Relaxed structures from a DFT study of interstitial Mn in ZrO2 (Pca21)

They can include metastable forms and reference structures, such as a clean host or a free molecule. Learned potentials proposed many of the starting structures, and made any amorphous part.

A periodic cell (MnO64Zr32, charge +3, net moment 2 μB), relaxed in DD-RSH-CAM with forces of up to 0.12 eV/Å left:
97
Lattice="10.5722 0 0 5.2861 -10.1442 0 5.2861 0 -10.1948" pbc="T T T"
Zr 18.724 -6.182 -10.172
Zr 13.321 -6.067 -10.184
Zr 16.031 -3.896 -10.192
Zr 10.755 -3.83 -10.169
Zr 10.767 -8.924 -10.128
Zr 16.535 -8.888 -10.058
Zr 8.069 -1.392 -10.132
Zr 13.502 -1.233 -10.138
Mn 13.94 -8.783 -10.022
O 15.09 -10.02 -9.058
O 12.6 -9.844 -9.131
O 17.774 -10.083 -8.874
O 12.047 -5.162 -8.872
O 17.356 -5.148 -8.885
O 14.697 -4.983 -8.902
O 9.42 -4.876 -8.878
O 15.091 -0.06 -8.921
O 13.935 -7.48 -8.643
O 6.172 -2.672 -8.586
O 8.731 -7.317 -8.498
O 11.377 -2.737 -8.471
O 14.033 -2.334 -8.408
O 8.719 -2.226 -8.406
O 11.322 -7.849 -8.334
O 16.74 -7.792 -8.33
Zr 10.373 -6.26 -7.598
Zr 15.713 -6.237 -7.599
Zr 7.786 -3.866 -7.603
Zr 13.022 -3.853 -7.561
Zr 10.434 -1.202 -7.588
Zr 5.117 -1.354 -7.485
Zr 18.458 -8.778 -7.386
Zr 13.01 -8.757 -7.312
O 14.337 -10.039 -6.377
O 6.415 -0.078 -6.428
O 11.688 -0.087 -6.368
O 9.063 -10.075 -6.287
O 6.412 -5.218 -6.334
O 11.69 -5.214 -6.317
O 9.046 -4.935 -6.312
O 14.362 -4.943 -6.34
O 14.858 -7.445 -6.087
O 9.61 -7.444 -5.986
O 7.035 -2.772 -5.964
O 12.371 -2.815 -5.889
O 9.745 -2.276 -5.909
O 17.608 -7.853 -5.76
O 4.426 -2.319 -5.815
O 12.271 -7.822 -5.718
Zr 15.914 -8.955 -5.098
Zr 8.039 -1.229 -5.091
Zr 10.615 -8.981 -5.03
Zr 8.053 -6.241 -5
Zr 13.328 -6.209 -5.018
Zr 5.405 -3.902 -5.019
Zr 10.656 -3.878 -5.038
Zr 13.294 -1.245 -5.027
O 6.672 -0.186 -3.855
O 14.601 -9.997 -3.824
O 11.978 -5.255 -3.77
O 6.715 -5.201 -3.774
O 9.373 -4.968 -3.776
O 14.625 -4.927 -3.798
O 11.932 -0.177 -3.847
O 9.304 -10.001 -3.746
O 13.977 -7.326 -3.376
O 8.652 -2.264 -3.395
O 11.267 -7.965 -3.281
O 5.981 -7.913 -3.32
O 8.667 -7.335 -3.32
O 6.006 -2.825 -3.3
O 11.303 -2.834 -3.347
O 3.358 -2.241 -3.302
Zr 7.675 -8.988 -2.638
Zr 13.066 -8.995 -2.594
Zr 5.108 -6.271 -2.505
Zr 10.414 -6.333 -2.496
Zr 13.022 -3.894 -2.55
Zr 7.768 -3.843 -2.513
Zr 5.112 -1.197 -2.503
Zr 10.386 -1.177 -2.527
O 14.368 -9.99 -1.253
O 3.84 -4.881 -1.26
O 9.133 -4.94 -1.259
O 6.496 -0.166 -1.267
O 1.074 -0.104 -1.293
O 8.881 -10.005 -1.224
O 11.739 -5.264 -1.23
O 6.483 -5.206 -1.234
O 12.637 -7.815 -0.88
O 7.306 -7.862 -0.779
O 4.643 -7.247 -0.751
O 12.439 -2.888 -0.837
O 7.207 -2.837 -0.767
O 9.827 -2.289 -0.841
O 4.521 -2.22 -0.775
O 9.863 -7.49 -0.678

A periodic cell (MnO64Zr32, charge +3, net moment 4 μB), relaxed in DD-RSH-CAM with forces of up to 0.13 eV/Å left:
97
Lattice="10.5722 0 0 5.2861 -10.1442 0 5.2861 0 -10.1948" pbc="T T T"
Zr 18.742 -6.162 -10.173
Zr 13.341 -6.052 -10.181
Zr 10.764 -3.825 -10.171
Zr 10.729 -8.943 -10.119
Zr 16.593 -8.859 -10.062
Zr 8.031 -1.406 -10.113
Zr 13.492 -1.233 -10.129
Mn 13.901 -8.812 -10.009
O 15.045 -9.968 -9.063
O 12.442 -9.984 -9.021
O 17.736 -10.083 -8.871
O 12.053 -5.156 -8.874
O 17.357 -5.152 -8.89
O 14.698 -4.973 -8.899
O 9.423 -4.874 -8.88
O 15.012 -0.041 -8.914
O 13.914 -7.461 -8.633
O 6.176 -2.685 -8.588
O 8.728 -7.319 -8.514
O 11.382 -2.723 -8.473
O 14.041 -2.33 -8.413
O 8.727 -2.229 -8.403
O 11.315 -7.853 -8.347
O 16.745 -7.789 -8.323
Zr 10.377 -6.26 -7.605
Zr 15.708 -6.24 -7.599
Zr 7.783 -3.872 -7.599
Zr 13.028 -3.845 -7.565
Zr 10.427 -1.199 -7.58
Zr 5.143 -1.322 -7.512
Zr 18.462 -8.767 -7.372
Zr 12.99 -8.773 -7.312
O 14.324 -10.051 -6.379
O 6.4 -0.079 -6.375
O 11.681 -0.079 -6.371
O 9.059 -10.078 -6.288
O 6.406 -5.213 -6.34
O 11.689 -5.214 -6.322
O 9.049 -4.944 -6.314
O 14.361 -4.944 -6.34
O 14.849 -7.458 -6.097
O 9.586 -7.468 -6.015
O 7.048 -2.774 -5.964
O 12.38 -2.819 -5.89
O 9.757 -2.274 -5.908
O 17.598 -7.843 -5.758
O 4.442 -2.313 -5.849
O 12.255 -7.817 -5.732
Zr 15.913 -8.953 -5.098
Zr 8.037 -1.234 -5.084
Zr 10.612 -8.978 -5.015
Zr 8.059 -6.239 -4.993
Zr 13.331 -6.214 -5.025
Zr 5.402 -3.893 -5.028
Zr 10.66 -3.884 -5.037
Zr 13.305 -1.252 -5.036
O 11.937 -0.185 -3.853
O 14.606 -10 -3.822
O 6.718 -5.202 -3.78
O 11.994 -5.246 -3.784
O 9.374 -4.968 -3.775
O 14.636 -4.936 -3.803
O 6.681 -0.188 -3.837
O 9.307 -10.008 -3.745
O 13.99 -7.336 -3.392
O 8.661 -2.263 -3.385
O 11.284 -7.964 -3.282
O 5.989 -7.918 -3.316
O 8.677 -7.348 -3.327
O 6.01 -2.822 -3.306
O 11.309 -2.834 -3.349
O 3.377 -2.254 -3.321
Zr 7.677 -9.004 -2.649
Zr 13.078 -9.001 -2.603
Zr 13.029 -3.898 -2.559
Zr 5.12 -6.273 -2.507
Zr 10.427 -6.34 -2.475
Zr 7.773 -3.848 -2.521
Zr 5.111 -1.199 -2.491
Zr 10.391 -1.184 -2.527
O 3.859 -4.872 -1.266
O 9.144 -4.911 -1.257
O 6.498 -0.154 -1.256
O 1.075 -0.098 -1.287
O 8.872 -10.029 -1.236
O 14.367 -9.986 -1.246
O 6.499 -5.214 -1.239
O 11.766 -5.248 -1.241
O 12.654 -7.803 -0.89
O 12.434 -2.884 -0.851
O 7.312 -7.883 -0.758
O 4.65 -7.247 -0.753
O 7.204 -2.837 -0.773
O 9.829 -2.276 -0.83
O 4.52 -2.22 -0.767
O 9.933 -7.395 -0.696
Zr 10.75 -3.895 -0.003

A periodic cell (MnO64Zr32, charge +2, net moment 1 μB), relaxed in DD-RSH-CAM with forces of up to 0.13 eV/Å left:
97
Lattice="10.5722 0 0 5.2861 -10.1442 0 5.2861 0 -10.1948" pbc="T T T"
Zr 10.719 -8.931 -10.151
Zr 16.34 -8.94 -10.154
Zr 18.695 -6.216 -10.177
Zr 10.742 -3.855 -10.178
Zr 16.035 -3.877 -10.192
Zr 8.107 -1.315 -10.179
Zr 13.447 -1.223 -10.178
Mn 13.808 -8.742 -9.971
O 12.419 -9.949 -9.09
O 14.941 -10.001 -8.977
O 20.162 -10.078 -8.88
O 12.033 -5.182 -8.899
O 17.336 -5.168 -8.907
O 9.4 -4.891 -8.905
O 14.687 -4.929 -8.916
O 12.258 -0.071 -8.904
O 13.891 -7.351 -8.521
O 8.69 -7.304 -8.455
O 6.098 -2.727 -8.51
O 11.28 -7.875 -8.356
O 16.686 -7.846 -8.411
O 11.336 -2.798 -8.446
O 13.979 -2.278 -8.408
O 8.696 -2.222 -8.431
Zr 10.39 -6.255 -7.62
Zr 15.712 -6.258 -7.642
Zr 7.783 -3.866 -7.626
Zr 13.033 -3.867 -7.597
Zr 10.442 -1.198 -7.618
Zr 18.411 -8.894 -7.546
Zr 5.079 -1.294 -7.524
Zr 13.02 -8.84 -7.399
O 14.363 -10.025 -6.358
O 6.437 -5.235 -6.366
O 14.389 -4.926 -6.361
O 6.414 -0.108 -6.419
O 11.713 -0.13 -6.371
O 9.065 -10.031 -6.307
O 11.728 -5.222 -6.345
O 9.072 -4.918 -6.345
O 15 -7.377 -6
O 9.752 -7.34 -5.895
O 7.119 -2.817 -5.917
O 12.429 -2.84 -5.877
O 9.792 -2.256 -5.895
O 17.707 -7.9 -5.841
O 4.484 -2.274 -5.835
O 12.376 -7.87 -5.745
Zr 15.971 -8.947 -5.106
Zr 8.071 -6.26 -5.062
Zr 13.362 -6.22 -5.053
Zr 5.435 -3.911 -5.068
Zr 10.692 -3.879 -5.066
Zr 8.069 -1.226 -5.084
Zr 13.318 -1.229 -5.053
Zr 10.657 -8.957 -5.047
O 6.712 -0.168 -3.856
O 9.34 -10 -3.779
O 14.647 -9.987 -3.818
O 6.732 -5.208 -3.81
O 12.006 -5.247 -3.795
O 9.386 -4.946 -3.804
O 14.658 -4.924 -3.815
O 11.981 -0.165 -3.844
O 6.007 -7.902 -3.352
O 13.972 -7.308 -3.354
O 8.663 -2.238 -3.354
O 11.279 -7.955 -3.271
O 8.665 -7.316 -3.324
O 6.02 -2.828 -3.326
O 11.309 -2.834 -3.34
O 3.369 -2.235 -3.307
Zr 7.715 -8.97 -2.628
Zr 13.081 -8.978 -2.591
Zr 13.038 -3.893 -2.553
Zr 5.118 -6.269 -2.521
Zr 10.408 -6.301 -2.524
Zr 7.769 -3.856 -2.545
Zr 5.124 -1.202 -2.542
Zr 10.412 -1.177 -2.537
O 14.396 -9.972 -1.251
O 11.743 -5.252 -1.251
O 6.479 -5.203 -1.265
O 3.83 -4.896 -1.273
O 9.14 -4.904 -1.284
O 6.521 -0.191 -1.293
O 1.132 -0.114 -1.297
O 9.006 -9.974 -1.247
O 12.572 -7.865 -0.839
O 7.202 -7.831 -0.815
O 4.592 -7.261 -0.764
O 7.215 -2.852 -0.769
O 12.464 -2.871 -0.816
O 4.559 -2.221 -0.79
O 9.847 -2.242 -0.803
O 9.79 -7.397 -0.686
Zr 8.062 -6.086 -0.012

A periodic cell (MnO64Zr32, charge -2, net moment 1 μB), relaxed in DD-RSH-CAM:
97
Lattice="10.5722 0 0 5.2861 -10.1442 0 5.2861 0 -10.1948" pbc="T T T"
Zr 16.24 -8.972 -10.155
Zr 18.687 -6.254 -10.184
Zr 13.35 -6.066 -10.165
Zr 10.711 -3.838 -10.164
Zr 13.409 -1.17 -10.188
Zr 10.856 -8.97 -10.115
Zr 8.07 -1.162 -10.148
Mn 13.769 -8.55 -10.05
O 14.648 -9.989 -8.891
O 19.929 -9.959 -8.915
O 17.292 -5.252 -8.915
O 11.948 -5.213 -8.85
O 9.355 -4.886 -8.912
O 14.643 -4.833 -8.887
O 12.053 -0.215 -8.866
O 6.595 -0.332 -8.814
O 16.637 -7.93 -8.375
O 8.647 -7.268 -8.39
O 5.999 -2.906 -8.37
O 11.298 -2.84 -8.389
O 8.664 -2.245 -8.37
O 13.936 -2.212 -8.378
O 11.253 -7.921 -8.341
O 13.954 -7.244 -8.34
Zr 15.667 -6.265 -7.653
Zr 12.978 -8.991 -7.556
Zr 18.371 -8.958 -7.628
Zr 10.388 -6.236 -7.625
Zr 7.741 -3.887 -7.634
Zr 13.04 -3.872 -7.618
Zr 5.095 -1.206 -7.633
Zr 10.391 -1.189 -7.627
O 9.111 -10.011 -6.365
O 9.094 -4.921 -6.365
O 11.761 -0.167 -6.373
O 14.413 -10.014 -6.333
O 6.457 -5.248 -6.343
O 11.743 -5.224 -6.334
O 14.393 -4.912 -6.34
O 6.441 -0.164 -6.304
O 9.834 -7.296 -5.86
O 15.127 -7.305 -5.878
O 7.221 -7.949 -5.846
O 12.462 -7.896 -5.774
O 7.203 -2.863 -5.838
O 12.487 -2.858 -5.848
O 4.553 -2.252 -5.831
O 9.848 -2.236 -5.837
Zr 16.01 -8.965 -5.134
Zr 10.735 -8.927 -5.052
Zr 8.092 -6.272 -5.084
Zr 13.4 -6.261 -5.057
Zr 5.452 -3.9 -5.059
Zr 10.73 -3.89 -5.06
Zr 8.085 -1.206 -5.072
Zr 13.39 -1.217 -5.094
O 12.015 -0.187 -3.852
O 9.387 -10.012 -3.844
O 14.685 -9.99 -3.817
O 6.787 -5.224 -3.79
O 12.069 -5.22 -3.799
O 9.406 -4.939 -3.826
O 14.729 -4.947 -3.788
O 6.757 -0.156 -3.805
O 6.013 -7.918 -3.412
O 8.694 -7.331 -3.358
O 11.315 -7.938 -3.277
O 13.983 -7.301 -3.3
O 11.295 -2.856 -3.306
O 6.025 -2.83 -3.307
O 3.378 -2.237 -3.317
O 8.66 -2.218 -3.301
Zr 7.737 -8.967 -2.644
Zr 13.101 -8.969 -2.551
Zr 5.168 -6.314 -2.474
Zr 10.413 -6.277 -2.501
Zr 7.765 -3.852 -2.52
Zr 13.057 -3.877 -2.509
Zr 5.125 -1.172 -2.524
Zr 10.423 -1.183 -2.527
O 14.432 -9.99 -1.288
O 9.162 -9.938 -1.329
O 11.784 -5.243 -1.262
O 6.44 -5.136 -1.265
O 3.831 -4.905 -1.256
O 9.186 -4.816 -1.309
O 1.2 -0.164 -1.317
O 6.564 -0.221 -1.286
O 7.083 -7.774 -1.029
O 12.565 -7.888 -0.824
O 12.444 -2.864 -0.787
O 4.557 -2.201 -0.77
O 4.581 -7.273 -0.717
O 9.87 -7.221 -0.748
O 7.215 -2.839 -0.731
O 9.859 -2.189 -0.729
Zr 10.756 -3.872 0.001

A periodic cell (MnO64Zr32, charge +1), relaxed in DD-RSH-CAM with forces of up to 0.11 eV/Å left:
97
Lattice="10.5722 0 0 5.2861 -10.1442 0 5.2861 0 -10.1948" pbc="T T T"
Zr 10.736 -8.931 -10.163
Zr 13.341 -6.151 -10.189
Zr 18.675 -6.235 -10.181
Zr 10.737 -3.86 -10.174
Zr 16.023 -3.879 -10.193
Zr 8.112 -1.288 -10.188
Zr 13.433 -1.211 -10.181
Zr 16.26 -8.95 -10.14
Mn 13.817 -8.709 -9.974
O 12.377 -9.991 -9.082
O 20.139 -10.06 -8.889
O 14.905 -10.017 -8.948
O 12.025 -5.193 -8.895
O 17.329 -5.176 -8.904
O 9.394 -4.897 -8.904
O 14.684 -4.907 -8.909
O 12.228 -0.096 -8.892
O 13.925 -7.31 -8.475
O 6.085 -2.743 -8.497
O 11.292 -7.869 -8.382
O 16.675 -7.856 -8.407
O 8.687 -7.302 -8.445
O 11.332 -2.81 -8.436
O 13.971 -2.263 -8.403
O 8.694 -2.231 -8.428
Zr 18.401 -8.905 -7.564
Zr 10.398 -6.251 -7.624
Zr 15.706 -6.253 -7.641
Zr 7.781 -3.866 -7.627
Zr 13.039 -3.872 -7.607
Zr 10.443 -1.198 -7.615
Zr 13.037 -8.866 -7.471
Zr 5.083 -1.28 -7.54
O 14.371 -10.015 -6.352
O 6.444 -5.227 -6.359
O 14.39 -4.92 -6.356
O 6.422 -0.115 -6.42
O 11.723 -0.134 -6.362
O 9.075 -10.024 -6.323
O 11.732 -5.218 -6.347
O 9.08 -4.914 -6.345
O 15.048 -7.347 -5.956
O 7.157 -7.903 -5.851
O 9.775 -7.327 -5.892
O 7.135 -2.815 -5.909
O 12.441 -2.837 -5.876
O 9.803 -2.249 -5.883
O 12.402 -7.876 -5.775
O 4.5 -2.264 -5.843
Zr 10.68 -8.951 -5.061
Zr 15.983 -8.944 -5.101
Zr 8.077 -6.262 -5.064
Zr 13.368 -6.237 -5.06
Zr 5.442 -3.905 -5.062
Zr 10.704 -3.88 -5.068
Zr 8.076 -1.215 -5.083
Zr 13.329 -1.214 -5.056
O 6.725 -0.161 -3.853
O 9.362 -10.004 -3.8
O 14.656 -9.988 -3.815
O 6.746 -5.208 -3.807
O 12.021 -5.24 -3.8
O 9.395 -4.944 -3.802
O 14.675 -4.929 -3.81
O 11.998 -0.161 -3.831
O 6.004 -7.901 -3.364
O 11.285 -7.944 -3.287
O 8.668 -7.319 -3.333
O 13.965 -7.308 -3.343
O 6.02 -2.827 -3.324
O 11.306 -2.836 -3.337
O 3.371 -2.242 -3.316
O 8.66 -2.236 -3.346
Zr 7.725 -8.963 -2.583
Zr 13.072 -8.969 -2.574
Zr 5.125 -6.276 -2.516
Zr 10.397 -6.302 -2.516
Zr 7.768 -3.86 -2.531
Zr 13.042 -3.891 -2.547
Zr 5.121 -1.193 -2.538
Zr 10.41 -1.181 -2.54
O 9.021 -10.013 -1.271
O 14.396 -9.972 -1.253
O 6.456 -5.187 -1.266
O 11.731 -5.246 -1.254
O 3.812 -4.909 -1.269
O 9.12 -4.917 -1.275
O 6.513 -0.189 -1.287
O 1.13 -0.125 -1.295
O 7.151 -7.805 -0.879
O 12.544 -7.868 -0.835
O 4.569 -7.269 -0.762
O 12.46 -2.863 -0.813
O 7.213 -2.846 -0.762
O 4.562 -2.239 -0.794
O 9.841 -2.242 -0.802
O 9.786 -7.385 -0.715

A periodic cell (MnO64Zr32, charge +1, net moment 4 μB), relaxed in DD-RSH-CAM with forces of up to 0.11 eV/Å left:
97
Lattice="10.5722 0 0 5.2861 -10.1442 0 5.2861 0 -10.1948" pbc="T T T"
Zr 10.72 -8.928 -10.157
Zr 10.735 -3.86 -10.177
Zr 13.431 -1.202 -10.178
Zr 16.358 -8.946 -10.107
Zr 8.12 -1.336 -10.123
Mn 13.859 -8.72 -10
O 12.303 -10.072 -8.995
O 14.909 -10.143 -8.975
O 20.113 -10.046 -8.888
O 12.031 -5.194 -8.907
O 17.314 -5.197 -8.913
O 9.395 -4.909 -8.909
O 14.674 -4.906 -8.925
O 12.233 -0.149 -8.835
O 8.685 -7.312 -8.464
O 13.912 -7.326 -8.46
O 6.096 -2.749 -8.499
O 11.293 -7.879 -8.366
O 16.676 -7.874 -8.366
O 11.339 -2.83 -8.438
O 8.705 -2.297 -8.409
O 13.987 -2.269 -8.408
Zr 15.684 -6.262 -7.652
Zr 18.408 -8.906 -7.55
Zr 10.39 -6.255 -7.628
Zr 7.765 -3.903 -7.619
Zr 13.041 -3.868 -7.613
Zr 5.103 -1.256 -7.573
Zr 10.465 -1.22 -7.607
Zr 12.989 -8.851 -7.383
O 14.357 -10.018 -6.358
O 6.432 -5.239 -6.361
O 11.729 -5.225 -6.353
O 14.391 -4.919 -6.365
O 6.411 -0.112 -6.378
O 9.075 -10.03 -6.325
O 9.077 -4.927 -6.349
O 11.721 -0.138 -6.344
O 15.017 -7.362 -5.974
O 9.763 -7.34 -5.91
O 7.137 -2.826 -5.902
O 12.433 -2.836 -5.891
O 4.506 -2.263 -5.87
O 9.801 -2.253 -5.858
O 7.158 -7.917 -5.822
O 12.383 -7.872 -5.748
Zr 15.97 -8.95 -5.11
Zr 8.075 -6.266 -5.057
Zr 13.374 -6.211 -5.054
Zr 5.434 -3.892 -5.071
Zr 10.7 -3.889 -5.059
Zr 8.072 -1.222 -5.074
Zr 13.336 -1.228 -5.072
Zr 10.651 -8.95 -5.04
O 9.336 -9.996 -3.805
O 14.652 -9.985 -3.818
O 6.739 -5.21 -3.812
O 12.03 -5.225 -3.809
O 9.387 -4.944 -3.806
O 14.674 -4.929 -3.82
O 6.709 -0.161 -3.843
O 11.982 -0.179 -3.838
O 6.002 -7.909 -3.369
O 13.978 -7.3 -3.359
O 11.28 -7.944 -3.293
O 8.668 -7.324 -3.336
O 6.016 -2.825 -3.329
O 11.3 -2.834 -3.328
O 3.379 -2.246 -3.345
O 8.662 -2.215 -3.333
Zr 7.706 -8.98 -2.633
Zr 13.075 -8.963 -2.585
Zr 13.046 -3.882 -2.556
Zr 7.751 -3.833 -2.558
Zr 5.13 -6.279 -2.522
Zr 10.411 -6.304 -2.496
Zr 5.111 -1.177 -2.524
Zr 10.416 -1.166 -2.529
O 9.004 -10.061 -1.318
O 6.477 -5.181 -1.276
O 11.747 -5.205 -1.27
O 3.831 -4.899 -1.283
O 9.131 -4.83 -1.291
O 6.541 -0.206 -1.288
O 1.126 -0.086 -1.287
O 14.395 -9.951 -1.249
O 7.159 -7.788 -0.868
O 12.57 -7.815 -0.897
O 4.586 -7.257 -0.765
O 12.472 -2.857 -0.813
O 7.217 -2.849 -0.757
O 4.558 -2.247 -0.795
O 9.86 -2.205 -0.783
O 9.824 -7.25 -0.726
Zr 13.398 -6.221 -0.003
Zr 8.067 -6.051 -0.043
Zr 10.745 -3.86 -0.007

A periodic cell (MnO64Zr32, charge +1, net moment 4 μB), relaxed in DD-RSH-CAM with forces of up to 0.13 eV/Å left:
97
Lattice="10.5722 0 0 5.2861 -10.1442 0 5.2861 0 -10.1948" pbc="T T T"
Zr 10.701 -8.92 -10.169
Zr 10.735 -3.855 -10.177
Zr 13.424 -1.203 -10.182
Zr 16.388 -8.936 -10.082
Zr 8.098 -1.339 -10.116
Mn 13.901 -8.701 -10.028
O 14.872 -10.124 -8.963
O 6.94 0 -8.959
O 20.078 -10.025 -8.89
O 12.033 -5.193 -8.91
O 17.314 -5.204 -8.918
O 9.396 -4.909 -8.911
O 14.669 -4.912 -8.93
O 12.207 -0.173 -8.815
O 8.691 -7.311 -8.465
O 13.912 -7.334 -8.46
O 6.094 -2.769 -8.494
O 11.293 -7.889 -8.37
O 11.336 -2.831 -8.433
O 8.705 -2.292 -8.407
O 13.998 -2.264 -8.418
O 16.689 -7.873 -8.347
Zr 10.394 -6.26 -7.625
Zr 15.684 -6.254 -7.646
Zr 7.769 -3.908 -7.619
Zr 13.047 -3.856 -7.618
Zr 5.126 -1.235 -7.606
Zr 10.466 -1.208 -7.609
Zr 18.419 -8.913 -7.548
Zr 12.984 -8.876 -7.417
O 14.366 -10.01 -6.358
O 6.438 -5.233 -6.368
O 11.738 -5.229 -6.356
O 14.392 -4.918 -6.372
O 6.424 -0.125 -6.364
O 9.098 -10.023 -6.327
O 9.088 -4.928 -6.349
O 11.731 -0.136 -6.341
O 15.044 -7.344 -5.956
O 9.775 -7.338 -5.905
O 7.156 -2.837 -5.89
O 12.446 -2.839 -5.888
O 4.523 -2.256 -5.888
O 9.812 -2.243 -5.851
O 7.176 -7.923 -5.811
O 12.401 -7.888 -5.767
Zr 15.978 -8.946 -5.11
Zr 8.082 -6.266 -5.053
Zr 13.373 -6.219 -5.066
Zr 5.435 -3.882 -5.078
Zr 10.704 -3.889 -5.064
Zr 8.076 -1.216 -5.079
Zr 13.348 -1.224 -5.079
Zr 10.666 -8.954 -5.04
O 9.341 -9.99 -3.805
O 14.652 -9.98 -3.817
O 6.733 -5.216 -3.814
O 12.032 -5.224 -3.818
O 9.382 -4.937 -3.808
O 14.668 -4.923 -3.828
O 6.711 -0.162 -3.83
O 11.986 -0.185 -3.834
O 5.998 -7.913 -3.359
O 13.975 -7.3 -3.36
O 3.382 -2.246 -3.351
O 11.281 -7.936 -3.299
O 8.663 -7.316 -3.321
O 6.013 -2.829 -3.322
O 11.298 -2.837 -3.325
O 8.655 -2.212 -3.327
Zr 7.701 -8.985 -2.636
Zr 13.072 -8.959 -2.585
Zr 13.042 -3.882 -2.563
Zr 7.75 -3.839 -2.561
Zr 5.124 -6.269 -2.537
Zr 10.408 -6.302 -2.5
Zr 5.103 -1.181 -2.519
Zr 10.412 -1.169 -2.533
O 8.962 -10.089 -1.325
O 14.385 -9.951 -1.252
O 6.477 -5.187 -1.275
O 11.745 -5.2 -1.275
O 3.831 -4.894 -1.285
O 9.124 -4.833 -1.288
O 6.527 -0.2 -1.274
O 1.103 -0.071 -1.291
O 12.568 -7.806 -0.899
O 7.159 -7.796 -0.842
O 4.584 -7.25 -0.77
O 7.215 -2.853 -0.755
O 12.466 -2.854 -0.816
O 4.555 -2.245 -0.784
O 9.857 -2.201 -0.776
O 9.829 -7.248 -0.729
Zr 13.404 -6.214 -0.004
Zr 8.055 -6.047 -0.041
Zr 10.739 -3.866 -0.01

A periodic cell (MnO64Zr32, charge -1, net moment 2 μB), relaxed in DD-RSH-CAM with forces of up to 0.14 eV/Å left:
97
Lattice="10.5722 0 0 5.2861 -10.1442 0 5.2861 0 -10.1948" pbc="T T T"
Zr 18.686 -6.243 -10.186
Zr 13.342 -6.038 -10.181
Zr 16.03 -3.876 -10.181
Zr 10.714 -3.84 -10.157
Zr 8.065 -1.209 -10.151
Zr 13.412 -1.173 -10.183
Zr 16.266 -8.967 -10.137
Zr 10.81 -8.937 -10.12
Mn 13.816 -8.48 -10.096
O 14.647 -10.012 -8.901
O 19.938 -9.967 -8.904
O 17.291 -5.258 -8.914
O 11.946 -5.208 -8.85
O 9.357 -4.895 -8.91
O 14.649 -4.854 -8.887
O 12.06 -0.218 -8.853
O 6.624 -0.368 -8.805
O 16.642 -7.928 -8.367
O 8.657 -7.282 -8.405
O 13.936 -7.292 -8.375
O 5.991 -2.922 -8.361
O 11.294 -2.839 -8.384
O 8.657 -2.259 -8.405
O 13.939 -2.226 -8.385
O 11.257 -7.941 -8.346
Zr 12.956 -9.016 -7.588
Zr 18.379 -8.959 -7.61
Zr 15.668 -6.272 -7.646
Zr 10.386 -6.24 -7.621
Zr 7.739 -3.9 -7.632
Zr 13.034 -3.87 -7.608
Zr 5.092 -1.221 -7.626
Zr 10.402 -1.191 -7.624
O 9.104 -10.022 -6.35
O 14.379 -10.019 -6.35
O 6.451 -5.254 -6.351
O 9.094 -4.929 -6.366
O 11.746 -0.167 -6.359
O 11.737 -5.226 -6.331
O 14.386 -4.924 -6.347
O 6.437 -0.164 -6.311
O 9.832 -7.307 -5.87
O 15.122 -7.307 -5.889
O 7.22 -7.95 -5.836
O 12.472 -7.918 -5.819
O 7.202 -2.867 -5.839
O 12.482 -2.857 -5.84
O 4.546 -2.257 -5.824
O 9.841 -2.236 -5.847
Zr 15.998 -8.965 -5.133
Zr 10.732 -8.931 -5.052
Zr 8.093 -6.273 -5.081
Zr 13.39 -6.272 -5.068
Zr 5.451 -3.899 -5.064
Zr 10.726 -3.883 -5.056
Zr 8.083 -1.209 -5.066
Zr 13.384 -1.221 -5.078
O 9.389 -10.003 -3.823
O 14.684 -9.989 -3.818
O 6.779 -5.222 -3.795
O 12.066 -5.22 -3.804
O 9.402 -4.931 -3.825
O 14.715 -4.939 -3.794
O 6.753 -0.153 -3.805
O 12.007 -0.192 -3.827
O 6.01 -7.916 -3.416
O 8.703 -7.324 -3.359
O 11.329 -7.922 -3.299
O 13.988 -7.301 -3.318
O 11.305 -2.855 -3.285
O 6.025 -2.82 -3.307
O 3.382 -2.231 -3.3
O 8.676 -2.206 -3.291
Zr 7.727 -8.952 -2.652
Zr 13.103 -8.963 -2.557
Zr 5.172 -6.3 -2.491
Zr 10.426 -6.266 -2.513
Zr 13.067 -3.888 -2.523
Zr 7.767 -3.843 -2.528
Zr 5.129 -1.174 -2.519
Zr 10.429 -1.179 -2.516
O 9.096 -9.968 -1.291
O 14.441 -9.979 -1.281
O 11.788 -5.218 -1.265
O 6.443 -5.126 -1.272
O 3.838 -4.896 -1.259
O 9.189 -4.798 -1.31
O 6.558 -0.21 -1.281
O 1.224 -0.141 -1.252
O 7.089 -7.746 -1.047
O 12.57 -7.876 -0.833
O 9.896 -7.208 -0.753
O 4.548 -2.191 -0.75
O 4.582 -7.264 -0.731
O 1.913 -2.853 -0.747
O 7.212 -2.833 -0.731
O 9.877 -2.18 -0.72
